crystal	symmetry	system	experiment	functional	theoretical electronic band gap [eV]
rhombohedral SrCoGe2 (11-20)	R-3m, #166	4.0 Å thick layer	-	hybrid DFT (HSE06)	0.00
tetragonal FeAlGe	P4/nmm, #129	-	-	PBEsol+DMFT	0.00
Ti2Te	I4/mmm	(100) surface, 8.7 Å film	-	hybrid DFT (HSE06)	0.00
trigonal AuPd2InSn2 (11-20)	P-3m1, #164	6.8 Å thick layer	-	hybrid DFT (HSE06)	0.00
orthorhombic Ca2VO4 (010)	Pbam, #55	13.7 Å thick layer	-	hybrid DFT (HSE06)	3.21
monoclinic CdHgZnSe3	Cm, #8	-	-	r2SCAN+SOC	0.47
rhombohedral MgVN2 (10-10)	R-3m, #166	4.2 Å thick layer	-	r2SCAN+D3(BJ)-ATM	0.00
Y2PdGe	P21/m	(110) surface, 10.0 Å film	-	DFT (LDA)	0.00
tetragonal SrPdAuSi2 (100)	I-4m2, #119	8.7 Å thick layer	-	GAM	0.00
orthorhombic Mo2CoB2 (100)	Immm, #71	9.4 Å thick layer	-	DFT (r2SCAN)	0.00
AgAlSe2	R-3m	(11-20) surface, 3.7 Å film	bulk AgAlSe2 (I-42d): band gap = 2.55 eV	TM	2.28
Y2PtGa2	C2/m	(010) surface, 8.5 Å film	-	DFT (r2SCAN)	0.00